Calculated properties

Task: estimate the HSE06@PBE result for the (11-20) surface of rhombohedral GeSe [R3m] (7.8 Å film).
Answer: calculated lowest direct bandgap 1.225 eV
When bulk GeSe (Pnma) is measured, the smallest direct gap is 1.15 eV (single crystal, room-temperature absorption).